Computed values

Formula	Symmetry	System	Method	Remark	Result	experimental value
Fe-In compound FeIn3	#136	-	PBEsol+DMFT	-	theoretical band gap 0.00 eV	-
fergusonite yttrium niobate	-	Co_Nb, 1-in-4 replacement	HSE06 hybrid DFT	-	theoretical gap between filled and empty levels 1.686 eV; net spin moment of the cell 4 μB; largest spin moment on one atom 2.669 μB	-
Dy-Au-Al compound DyAu2Al2	#129	-	PET-OMat-S (machine-learned potential)	-	volume 19.8 Å³ per atom	-
B3P2As	#25	As_B[0] (site 3 of 4), 24-atom supercell, elemental reference states	HSE06 hybrid DFT	doubtful: it includes the strain energy of another functional's geometry	formation energy 4.57 eV	-
strontium tin phosphide Sr4SnP	#123	-	SevenNet-0 (machine-learned potential)	-	shear modulus (Hill average) 8.94 GPa; Young's modulus (Hill average) 24.36 GPa; elastic constant C11 41.94 GPa; elastic constant C12 27.30 GPa; elastic constant C13 18.04 GPa; elastic constant C33 56.19 GPa	-
Cs2TeO2F4	C2/m	-	HSE06 hybrid DFT	-	shortest distance between two atoms 1.796 Å	-
barium osmium fluoride BaOsF6	#166	La_Ba, 1-in-4 replacement	DFT-LDA	-	net spin moment of the cell 7.002 μB; largest spin moment on one atom 1.405 μB	-
Zr4NbCN4	#166	Nb_Zr[0] (next to 3 C and 3 N), 30-atom supercell, elemental reference states	SevenNet-l3i5 (machine-learned potential)	-	formation energy 1.05 eV	-
MgPtPdGe	F-43m	(110) surface, 6.6 Å film	HSE06 hybrid DFT	doubtful: it includes the strain energy of another functional's geometry	surface energy 0.88 J/m²	-
Zr3SiO8	I-42m	neutral Zr vacancy (8-fold site), 24-atom cell, from the pure elements	LAK	doubtful: it includes the strain energy of another functional's geometry	formation energy 18.13 eV	-
GdBi2O4Cl	#123	Sn_Bi, 25% Sn doping, -3% biaxial strain in the (001) plane	HSE06 hybrid DFT	doubtful	largest spin moment on one atom 6.837 μB	-
(1 1 0) zircon-type scandium vanadate surface	#141	film thickness 12.0 Å	r2SCAN meta-GGA	-	electron affinity 5.20 eV	-
MgFePO5	#1	H_i[0], 32-atom supercell, elemental reference states	SCAN	doubtful: it includes the strain energy of another functional's geometry	formation energy -0.31 eV	-
TiMn2S6	-	neutral Mn vacancy in a sheet, 27-atom cell	r2SCAN meta-GGA	-	height between the outermost atoms 2.955 Å; mean outward shift of the defect site's first shell of neighbours -0.288 Å; largest shift of a host atom 1.718 Å	-
fcc gold	-	Nb_Au, 1-in-27 replacement	r2SCAN+SOC	doubtful	substitution energy 0.40 eV	-
Sn5As4P	#139	-	BEEF-vdW	-	theoretical band gap 0.00 eV	-
RbCdSbBr2Cl4	#5	-	DFT (PBEsol)	-	static dielectric constant 10.6	-
niobium vanadium carbide Nb2V2C3	#12	(1 1 0) surface plane, film thickness 8.7 Å	r2SCAN meta-GGA	-	density of states within about 0.2 eV of the Fermi level 0.552 states/eV per atom	-
BaSr2CrF8	P-1	neutral Sr vacancy, 36-atom cell	HSE06 hybrid DFT	-	mean outward shift of the defect site's first shell of neighbours 0.425 Å; largest shift of a host atom 1.558 Å	-
Mg-Nb-Ir compound MgNb2Ir2	#127	Ta_Nb, 1-in-12 replacement	HSE06 hybrid DFT	-	substitution energy -0.11 eV	-
Ta3W4Cr	P4/mmm	Mn substituting for Cr, 1 in 4	rMS-RPBEl	-	density of states within about 0.4 eV of the Fermi level 0.533 states/eV per atom	-
SnGeSSe	#11	-	rev-vdW-DF2	-	hole mass (harmonic mean over directions) 0.249 m_e	-
cubic perovskite cesium lead bromide	-	-	r2SCAN meta-GGA	-	hole mass (harmonic mean over directions) 0.176 m_e	CsPbBr3 (Pnma): hole mass 0.26 m_e (angle-resolved photoelectron spectroscopy)
molybdenum diarsenide (MoAs2)	#12	(1 1 0) surface plane, film thickness 12.1 Å	DFT (PBEsol)	-	density of states within about 0.2 eV of the Fermi level 0.578 states/eV per atom	-
InGaPAs	#17	-	HSE06 hybrid DFT	-	theoretical band gap 1.27 eV	-
Rb2CuAgZn2S4	#12	-	PET-MAD-S 1.6 (machine-learned potential)	-	formation energy -0.94 eV per atom	-
Y-Hf-Cu compound YHfCu4	#123	(1 0 1) surface plane, film thickness 9.3 Å	r2SCAN+SOC	doubtful: it includes the strain energy of another functional's geometry	surface energy 1.86 J/m²	-
Ir-Pt-Al compound Ir4PtAl5	#123	-	PET-OMAD-S (machine-learned potential)	doubtful: it relaxed to a cell whose proportions differ from the given one's by over 8%	bulk modulus 220 GPa	-
Sr-Mg-Au compound SrMg6Au4	#187	V_Au[0] (9-fold site), 33-atom supercell, elemental reference states	HSE06 hybrid DFT	doubtful: it includes the strain energy of another functional's geometry	formation energy 1.98 eV	-
titanium vanadium carbide Ti2V3C4	#12	(0 0 1) surface plane, film thickness 6.3 Å	HSE06 hybrid DFT	-	work function 3.06 eV	-
SnPt2S2Se4	#156	V_Se[0] (site 2 of 4), supercell of 36 atoms	rVV10	-	density of states within about 0.4 eV of the Fermi level 0.266 states/eV per atom	-
tantalum niobium tungsten phosphide TaNb2WP4	#25	N_i[0], supercell of 32 atoms	HSE12	doubtful: the average over energy may be far from the value at the Fermi level itself, and can even change the other way	density of states within about 0.4 eV of the Fermi level 0.243 states/eV per atom	-